DFT results

When PbMgCdO₄ (lead magnesium cadmium oxide) (space group P4₁22, #91) is calculated with HSE06, the calculated direct band gap is 2.17 eV.
When Sc₃AuN (scandium gold nitride) (space group Imma, #74) is calculated with r²SCAN, the lowest energy change on exchanging the positions of two dissimilar atoms is 5.33 eV.
We ran r²SCAN on RbCoNiAl9 (space group P-6m2) and found that its ΔEf is -0.3 eV per atom.
When Cu2CdSiSe3S (space group Pmn21) is calculated with HSE06, the calculated direct band gap is 1.82 eV and the calculated band gap including spin-orbit coupling is 1.79 eV.
We ran r²SCAN on layered lithium niobite and found that its magnetic moment per atom is 0.0 μB per atom.
We ran a symmetry test for polarity (on r2SCAN's structure) on Zr₃SiO₈ (space group I4̄2m, #121) and found that its intrinsic coercive field is 0 MV/cm.
When the point defect Liᵢ in Y₂HfO₅ (yttrium hafnium oxide) (space group Cmcm, #63) is calculated with the study of a defect (r2SCAN, against HSE06's band edges), the defect formation energy E_f (EF at midgap, most favorable chemical potentials) is -1.39 eV and the ΔEf of the interstitial (EF at mid-gap, μ of the pure element) is -1.69 eV.
When the hcp scandium (112̄0) surface (space group P6₃/mmc, #194) is calculated with r2SCAN+rVV10, the workfunction is 3.2 eV. In experiments on Sc (hcp, P63/mmc), the work function is 3.5 eV.
We ran HSE06 on Sc₇SiS₅ (space group Cmcm, #63) and found that its calculated band gap is 0.0 eV.
When CdZn₄S₅ (cadmium zinc sulfide) (space group Cmc2₁, #36) is calculated with DD-r2SCANH with spin-orbit coupling, the calculated band gap is 3.6 eV. Measurements on CdZn4S5 (alloy, F-43m) find a band gap of 3.25 eV (film, 190 nm, optical absorption).
We ran r2SCAN+rVV10 on wurtzite-stannite Cu₂MnSiSe₄ and found that its volume per atom is 21 Å³/atom.
When the (010) surface of La5Sn4 (space group Pnma) is calculated with r²SCAN, the surface energy σ is 0.8 J m-2.